formula, space group, system, functional, ionization energy [eV], observed
C3 Ge1 Si3 Sn1, P3m1, "(11-20) surface, 8.3 Å slab", revPBE, 4.2, -
Cu2 S3 Sn1, Cc, "(010) surface, 17.5 Å slab", PBE, 4.9, "Cu2 S3 Sn1 (Cc): ionisation energy 5.18 eV (powder, photoemission yield spectroscopy)"